InBiSb2 in P-4m2 | PBEsol (remark: doubtful: the cell is unstable against strain in DFT) | elastic constant C11 39.90 GPa | elastic constant C12 32.40 GPa | elastic constant C13 35.64 GPa | elastic constant C33 47.12 GPa | elastic constant C44 -18.24 GPa
corundum-type In₂O₃ in R3̄c | revPBE+D3(BJ) | calculated smallest direct gap 1.267 eV; vs experiment: In2O3 (cubic bixbyite, Ia-3): band gap 2.7 eV (single crystal, photoemission)
GeSi2 in P-3m1, -2.4% uniaxial strain along [1-100] | Tersoff (force field) | minimum optical phonon frequency ω_min at the Γ point (imaginary modes negative) 112.9 cm-1
fluorite MgF₂ in Fm3̄m | PBE | heat of formation -3.39 eV atom⁻¹; vs experiment: MgF2 (P42/mnm): formation enthalpy -263.5 kcal/mol (single crystal, 298 K)
IrCo₂Ag in P4/mmm | PET-OMat-S (machine-learned potential) | bulk modulus K 175 GPa
ordered Ge₀.₆₂₅Si₀.₃₇₅ in Pmm2, -1.5% strain applied along the [100] axis | r2SCAN | d_max from Ge to its first coordination shell 2.449 Å | mean transverse strain ε_trans 0.272 %
rock-salt GaN | vdW-DF2 | bulk modulus K 140 GPa; vs experiment: bulk modulus 208 GPa (NaCl type, high-pressure phase, equation-of-state fit, high-pressure X-ray diffraction)
ordered Ga₀.₇₅Al₀.₂₅N in Cm | PBE | cell volume per atom 11.5 Å³ per atom
ordered Mg₀.₇₅Zn₀.₂₅O in Cmmm | PBE (remark: without LO-TO splitting) | top zone-centre optical mode 546 cm-1
Ti2Zr2MoC5 in R3m | PBEsol | cell volume per atom 11.0 Å³ per atom
WMoRu5Ir in Amm2 | WC | calculated bandgap 0.00 eV
cubic BaTiO₃ in Pm3̄m | mBJ (remark: doubtful) | orientationally averaged effective hole mass (harmonic average) 1.317 m_0
demicheleite-(Cl) (BiSCl), -0.5% equibiaxial strain in (001) | r²SCAN+D3(BJ) | d_max from Cl to its first coordination shell 2.910 Å | ε_zz (z normal to the (001) plane) 0.848 %
CsBiF4 in R-3m, +0.75% shear strain between [0001] and [1-100] | r2SCAN | avg. NN distance r_NN 2.428 Å | shortest bond length from Cs to its first coordination sphere 2.932 Å | d_max from Cs to its first coordination shell 2.946 Å
Fe₃Ni₃Si₂ in Pmmm, +2% equibiaxial strain in (100) | MACE-MPA-0 (machine-learned potential) | cell volume per atom 11.3 Å³ per atom
La2ScAlO6 in Fm-3m | PBEsol | cell volume per atom 11.8 Å³ per atom
CoNbSi₂ in Pmmm | PBE | mass per unit volume 6.463 g/cm³ | avg. NN distance r_NN 2.560 Å | lattice parameter a 3.508 Å | lattice parameter b 3.729 Å | c 4.086 Å | average distance from the Nb site to its 12 nearest neighbors 2.673 Å
Sb₂SeTe₂, two-dimensional structure, uniaxially strained by -0.75% along a shortest lattice vector | WC | electron effective mass 0.10 m_0
Ge2PBr, sheet, +2.4% uniaxial strain along a shortest lattice vector, other dimensions held | SCAN | calculated bandgap 1.06 eV
TiVFe₂ in P4/mmm | LDA | net magnetization 0.14 Bohr magnetons per atom
Ga₅BP₆ in Cm | GFN1-xTB (tight binding) | Voigt–Reuss–Hill shear modulus 42.47 GPa | polycrystalline Young's modulus (Hill) 107.6 GPa | Poisson's ratio from the Hill-averaged bulk and shear moduli 0.267 | Vickers hardness predicted by an empirical model 6.413 GPa | polycrystalline longitudinal elastic wave velocity v_l 6.033 km/s | v_t (polycrystal) 3.403 km/s
FeSe in Cmme, +3% uniaxial strain along [010] | LDA | calculated bandgap 0.00 eV
LiAgSiSe₃ in Cc, at 6 GPa | HSE06+D3(BJ) | calculated bandgap 1.17 eV
ScLuAl2O6 in Pmma, at 2 GPa | PBE | lattice parameter a 7.455 Å | lattice parameter b 5.168 Å | c 5.109 Å | mass per unit volume 6.241 g/cm³ | avg. NN distance r_NN 1.936 Å | shortest bond length from O to its first coordination sphere 1.871 Å